r2SCAN predicts that MnFe3Ga2 in C2/c has a calculated band-gap energy of 0.00 eV.
HSE06 predicts that Cu2MgIn2S5 in I-42d has a calculated band-gap energy of 1.60 eV.
HSE06 predicts that Ca2Cl3F in Ibam has a calculated band-gap energy of 6.23 eV.
HSE06 predicts that NiHfTe2 in Cmce has a calculated band-gap energy of 0.00 eV.
r2SCANh predicts that CdSiN2 in Pna2_1 has a calculated band-gap energy of 2.73 eV.
r2SCAN+rVV10 predicts that Ag2CdGeTeSe3 in Cm has a calculated band-gap energy of 0.15 eV.
HSE06 predicts that Sr2Fe2O5 in Fmmm has a calculated band-gap energy of 3.18 eV. Measurements on Sr2Fe2O5 (Ima2) find a band gap of 2.0 eV (film, optical transmission edge).
r2SCAN+rVV10 predicts that ordered HgSe0.5S0.5 in P3m1 has a calculated band-gap energy of 0.00 eV.
r2SCAN predicts that Ba2CrN3 in Cmce has a calculated band-gap energy of 0.00 eV.
HSE06 predicts that NaSbO2 in Pbca has a calculated band-gap energy of 4.36 eV.
HSE06 gives BiSb2Se4 in Cmcm a calculated band-gap energy of 0.00 eV.
r2SCAN+rVV10 predicts that Ga4GeSb2S in I-42m has a calculated band-gap energy of 0.40 eV.
an optimally tuned hybrid with spin-orbit coupling predicts that Ca3Ga2Ge4O14 in C2 has a calculated band-gap energy of 6.17 eV.
r2SCAN gives AgMgGaTe3 in C222_1 a calculated band-gap energy of 1.30 eV.
HSE06 predicts that Ag8InAl7O16 in P-3m1 has a calculated band-gap energy of 2.65 eV.
HSE06 gives Na3HfNbSi3O12 in Cc a calculated band-gap energy of 4.74 eV.